Computed values

compound & space group & case & functional & result & experimental value \\
\hline
CsCl-type CuSc & - & - & GGA-PBEsol & bulk modulus K 98 GPa & - \\
zinc-blende BeSe & F-43m & at 12 GPa & GGA-PBE & volume per atom 15.3 Å³ per atom & - \\
AlScN$_2$ & R$\bar{3}$m & -2.4% biaxial strain in the (0001) plane & AM05 & energy difference ΔE with respect to the unstrained lattice 21.38 meV per atom; mean in-plane stress σ$_∥$ (positive = tensile) -14.90 GPa & - \\
cubic CdS & F$\bar{4}$3m & -1.2% biaxial strain in the (001) plane & GLLB-SC & direction-averaged hole mass m$_h$ (harmonic mean) 0.406 m₀ & unstrained CdS (phase not stated): hole mass = 0.81 m_e (1.7 K, cyclotron resonance) \\
InSc$_2$N$_3$ & I4/mmm & -0.75% biaxial strain in the (001) plane & r²SCAN+rVV10 & energy difference ΔE with respect to the unstrained lattice 1.916 meV per atom; mean in-plane stress σ$_∥$ (positive = tensile) -3.205 GPa & - \\
HfZr$_2$N$_3$ & P$\bar{3}$m1 & - & MACE-MPA-0 (machine-learned potential) & elastic constant C$_{44}$ 152.1 GPa; Hill-averaged Poisson ratio 0.286; polycrystalline longitudinal elastic wave velocity v$_l$ 6.824 km s⁻¹; v$_t$ (polycrystal) 3.738 km s⁻¹; Debye characteristic temperature from elastic data 541.2 K & - \\
PdTiGe & F$\bar{4}$3m & - & optB88-vdW & volume per atom 17.8 Å³ per atom & PdTiGe (P-62m): volume = 15.52 Å³/atom (293 K, diffraction) \\
Ag$_2$BaAs$_2$ & I4/mmm & - & r²SCAN & theoretical energy band gap 0.00 eV & - \\
AuCu3-type In$_3$Y & - & +0.5% biaxial strain in the (001) plane & GGA-PBEsol & softest optical mode frequency at q = 0 (negative if unstable) 92.00 cm⁻¹; phonon-limited basal-plane resistivity at 300 K 13.16 μΩ-cm; c-axis resistivity due to electron-phonon scattering at 300 K 12.54 μΩ-cm; e-ph coupling constant 0.468; electronic mean free path ℓ at 300 K 9.499 nm & unstrained In3Y (Pm-3m): resistivity = 8 μΩ cm (single crystal, 295 K, four-wire resistance) \\
MoZr$_3$N$_4$ & P$\bar{6}$m2 & - & GGA-PBEsol & elastic constant C$_{33}$ 498.0 GPa; elastic constant C$_{44}$ 96.80 GPa; Hill-averaged Poisson ratio 0.317; polycrystalline longitudinal elastic wave velocity v$_l$ 7.462 km s⁻¹; v$_t$ (polycrystal) 3.861 km s⁻¹; Debye characteristic temperature from elastic data 574.7 K & - \\
zinc-blende ZnTe & - & -1.5% biaxial strain in the (110) plane & PBEsol+D3(BJ) & theoretical energy band gap 1.44 eV & unstrained ZnTe (F-43m): band gap = 2.26 eV \\
cubic ZrN & - & +1% uniaxial strain along [110] & GGA-PBEsol & ρ 7.379 g/cm^3; mean NN distance 2.274 Å; minimum distance from N to its nearest neighbors 2.274 Å; d$_{max}$ from N to its first coordination shell 2.282 Å; strain averaged over the two transverse directions -0.296 % & unstrained ZrN (cubic, Fm-3m): density = 7.09 g/cm³ (298 K) \\